Computed values

As measured, V2O5 (Pmmn) has a band gap of 2.17 eV (n-type, bulk oxide). With HISS, we obtain for O-site H (1-fold site) in α-V₂O₅ in Pmmn, No. 59 (5% H) (remark: doubtful) a calculated largest energy gap near the Fermi level of 3.272 eV.
With HSE, we obtain for LiNbO3-type ZnGeO₃ in R3c, No. 161 a calculated largest energy gap near the Fermi level of 3.714 eV and a calculated E_gap (HOMO-LUMO) of 3.714 eV.
As measured, undoped Sr2SnO4 (Cmce) has an optical gap of 4.6 eV (roughly, at an unstated temperature, by optical absorption). With LDA, we obtain for S substituting for O (4-fold site) in Sr2SnO4 in Cmce (1 in 16) a calculated largest energy gap near the Fermi level of 2.105 eV and a calculated E_gap (HOMO-LUMO) of 2.105 eV.
With r²SCAN+rVV10, we obtain for Ca3Lu4O9 in R3 a calculated largest energy gap near the Fermi level of 4.071 eV and a calculated E_gap (HOMO-LUMO) of 4.071 eV.
Calculations on CdHgZn₂Se₄ in P1, No. 1 with HSE yield a calculated largest energy gap near the Fermi level of 1.206 eV and a calculated E_gap (HOMO-LUMO) of 1.206 eV.
With HSE, we obtain for As substituting for Bi (site 2 of 3) in BaSrMg2Bi4 in I4mm (1 in 20) (remark: doubtful: the k-points may have missed a band edge, or a crossing of bands) a calculated largest energy gap near the Fermi level of 0.207 eV and a calculated E_gap (HOMO-LUMO) of 0.207 eV.
Calculations on Ag₃CuO₂ in R3̄m, No. 166 with HSE yield a calculated largest energy gap near the Fermi level of 1.300 eV and a calculated E_gap (HOMO-LUMO) of 1.300 eV.
Calculations on Zn-site In in PbCd₂ZnSe₄ in Cm, No. 8 (1 in 4) with r²SCAN yield a calculated largest energy gap near the Fermi level of 0.569 eV and a calculated E_gap (HOMO-LUMO) of 0.000 eV.
With HISS, we obtain for Cd₇HgSe₇Te in Cm, No. 8 a calculated largest energy gap near the Fermi level of 1.335 eV and a calculated E_gap (HOMO-LUMO) of 1.335 eV.
With AK13, we obtain for Te-site Sb (site 3 of 3) in In₄Ga₄Se₅Te₃ in Pm, No. 6 (1 in 6) (remark: doubtful: the result may owe much to the strain of another method's geometry) a calculated largest energy gap near the Fermi level of 1.321 eV.
With N12, we obtain for CsAg₃F₆ in P1, No. 1 a calculated largest energy gap near the Fermi level of 2.012 eV and a calculated E_gap (HOMO-LUMO) of 0.000 eV.
Experiment gives undoped CuGaSe2 (chalcopyrite, I-42d) a band gap of 1.68 eV. With r²SCAN, we obtain for Ga-site Ir in chalcopyrite CuGaSe₂ in I4̄2d, No. 122 (1 in 8) a calculated largest energy gap near the Fermi level of 0.288 eV and a calculated E_gap (HOMO-LUMO) of 0.000 eV.
When undoped InS (orthorhombic, Pnnm) is measured, the band gap is 2.11 eV (single crystal, 10 K, optical absorption). Calculations on Te substituting for S in InS in Pnnm (1 in 16) with GGA-PBEsol (remark: doubtful: it relaxed to a cell whose proportions differ from the given one's by over 8%) yield a calculated largest energy gap near the Fermi level of 0.885 eV and a calculated E_gap (HOMO-LUMO) of 0.885 eV.
Experimentally, undoped ZnP2 (beta, monoclinic, P21/c) has a band gap of 1.6 eV (exciton optical spectroscopy). With HSE, we obtain for Bi substituting for P (site 1 of 4) in beta-ZnP2 in P21/c (1 in 32) (remark: doubtful: the cell isn't fully relaxed) a calculated largest energy gap near the Fermi level of 1.053 eV and a calculated E_gap (HOMO-LUMO) of 1.053 eV.
With HSE, we obtain for MgCd₃Se₂Te₂ in Cmm2, No. 35 a calculated largest energy gap near the Fermi level of 1.709 eV and a calculated E_gap (HOMO-LUMO) of 1.709 eV.
With GGA-PBEsol, we obtain for S-site N (site 3 of 4) in Cd₄Zn₃S₄Se₃ in R3m, No. 160 (1 in 12) (remark: doubtful: it relaxed to a cell whose proportions differ from the given one's by over 8%) a calculated largest energy gap near the Fermi level of 0.812 eV and a calculated E_gap (HOMO-LUMO) of 0.000 eV.
With HSE03, we obtain for P-site Si in a sheet of MgPSe₃ (7.14% Si) a calculated largest energy gap near the Fermi level of 2.709 eV, a total spin magnetic moment of the cell of 1 μB and a highest spin moment of any atom of 0.101 μB.
Calculations on Cu-site Pd (site 2 of 2) in kesterite-type Cu₂ZnSnS₄ (1 in 8) with r²SCAN yield a calculated largest energy gap near the Fermi level of 0.321 eV and a calculated E_gap (HOMO-LUMO) of 0.000 eV.
Calculations on S substituting for P (site 4 of 8) in TlP5 in Pmc21 (1 in 20) with HSE yield a calculated largest energy gap near the Fermi level of 1.537 eV and a calculated E_gap (HOMO-LUMO) of 0.000 eV.
Calculations on FrHO in Cmc21 with HSE yield a calculated largest energy gap near the Fermi level of 4.311 eV and a calculated E_gap (HOMO-LUMO) of 4.311 eV.
With HSE, we obtain for Ca substituting for Mg (site 1 of 2) in Mg3VO4 in Cmmm (1 in 12) a calculated largest energy gap near the Fermi level of 2.314 eV, a calculated E_gap (HOMO-LUMO) of 2.314 eV, a total spin magnetic moment of the cell of 0.000 μB and a highest spin moment of any atom of 2.381 μB.
Calculations on neutral H at an interstitial site in Rb₂O in R3̄m, No. 166 (24-atom cell) with HSE yield a calculated largest energy gap near the Fermi level of 0.303 eV and a calculated E_gap (HOMO-LUMO) of 0.000 eV.
With LC-ωPBE, we obtain for Si-site Ga in Sr₃SiO₅ in P4/ncc, No. 130 (1 in 4) (remark: doubtful: the cell isn't fully relaxed) a calculated largest energy gap near the Fermi level of 6.736 eV, a calculated E_gap (HOMO-LUMO) of 0.000 eV, a total spin magnetic moment of the cell of 1 μB and a highest spin moment of any atom of 0.450 μB.
With HSE, we obtain for Cd₆Hg₂PS₇ in Imm2, No. 44 (far pair) a calculated largest energy gap near the Fermi level of 1.230 eV and a calculated E_gap (HOMO-LUMO) of 0.000 eV.
With LAK, we obtain for a neutral Se-on-S antisite (site 2 of 2) in Pb7S3Se4 in C2/m (28-atom cell) a calculated largest energy gap near the Fermi level of 1.004 eV and a calculated E_gap (HOMO-LUMO) of 1.004 eV.
Calculations on a neutral vacant Cs site (site 2 of 2) in Cs₂BrClF₂ in I4mm, No. 107 (30-atom cell) with AM05 yield a calculated largest energy gap near the Fermi level of 2.837 eV and a calculated E_gap (HOMO-LUMO) of 0.000 eV.
Calculations on Si-site Al in BaCuSi₂P₃ in P2₁/m, No. 11 (1 in 8) with r²SCAN+rVV10 yield a calculated largest energy gap near the Fermi level of 0.379 eV and a calculated E_gap (HOMO-LUMO) of 0.000 eV.
In the lab, undoped TeO2 (amorphous) shows an optical gap of 3.37 eV. With GW (G0W0@HSE06), we obtain for Te-site Ni in TeO₂ in P2₁2₁2₁, No. 19 (25% Ni) a calculated largest energy gap near the Fermi level of 2.862 eV and a calculated E_gap (HOMO-LUMO) of 2.862 eV.
Calculations on a neutral vacant Zn site (site 4 of 5) in CdZn₅S₆ in Cm, No. 8 (24-atom cell) with r²SCAN (remark: doubtful: the moment doesn't fit the electron count, so bands are partly filled on this k-mesh) yield a calculated largest energy gap near the Fermi level of 2.238 eV and a calculated E_gap (HOMO-LUMO) of 0.000 eV.
With SOGGA11-X, we obtain for Zr substituting for Y in KYSiS4 in P21 (1 in 4) (remark: doubtful) a calculated largest energy gap near the Fermi level of 3.353 eV.
With TASK, we obtain for a neutral vacant Cs site (14-fold site) in Cs₃Ag₃P₂ in R3̄m, No. 166 (32-atom cell) a calculated largest energy gap near the Fermi level of 2.360 eV and a calculated E_gap (HOMO-LUMO) of 0.000 eV.
As measured, undoped MgTi2O5 (pseudobrookite, Cmcm) has a band gap of 3.4 eV. With HISS, we obtain for O-site S (next to 1 Mg and 3 Ti) in pseudobrookite MgTi₂O₅ (1 in 30) a calculated largest energy gap near the Fermi level of 4.137 eV and a calculated E_gap (HOMO-LUMO) of 4.137 eV.